CaCu5-type LaNi5 [P6/mmm], +3% biaxial strain in the (11-20) plane, other dimensions held | DFT (PBEsol) (remark: doubtful: the average over energy may be far from the value at the Fermi level itself, and can even change the other way) | density of states within about 0.2 eV of the Fermi level: 1.081 states/eV per atom
ordered In0.5Ga0.25Al0.25P [P1], Cm order with 46% unlike pairs | DFT (PBEsol) | lattice constant a: 3.993 Å | lattice constant b: 6.915 Å | lattice constant c: 7.704 Å | density: 4.109 g/cm³ | mean distance to the nearest neighbour: 2.408 Å
Zn6GaAl3O12 [Cm], +2% biaxial strain in the (001) plane | HSE06@PBE | calculated smallest direct gap: 3.269 eV
ZrSiS [P4/nmm], +1.6% uniaxial strain along [100] | DFT (PBEsol) | lowest optical phonon at the zone centre (negative if imaginary): 129.0 cm⁻¹
WAg [Cmmm] | DFT (PBE) | density of states within about 0.2 eV of the Fermi level: 0.665 states/eV per atom | mean Fermi velocity: 5.794 10⁵ m/s
TiSi7C8 [P3m1], -4.5% biaxial strain in the (0001) plane | DFT-LDA | calculated smallest direct gap: 1.311 eV
Zn3SSe2 [I-4m2] | r2SCAN meta-GGA | volume: 22 Å³/atom
double perovskite Ba2AgO6I | DFT (PBEsol) | lattice constant a: 8.418 Å | density: 6.742 g/cm³ | mean distance to the nearest neighbour: 2.166 Å
calcite-type FeBO3 | DFT (PBEsol) | magnetic moment: 0.0 μB/atom
wurtzite InN [P63mc], -1% biaxial strain in the (11-20) plane | GFN1-xTB (tight binding) | volume: 17 Å³/atom [experiment: unstrained InN (P63mc): volume 15.39 Å³/atom (diffraction)]
HfO2 [P42/nmc] | PET-OMAD-S (machine-learned potential) | bulk modulus: 182 GPa [experiment: HfO2 (PbCl2 type, Pnma): bulk modulus 340 GPa]
VSi [F-43m] | MACE-MPA-0 (machine-learned potential) | formation energy: 1.0 eV/atom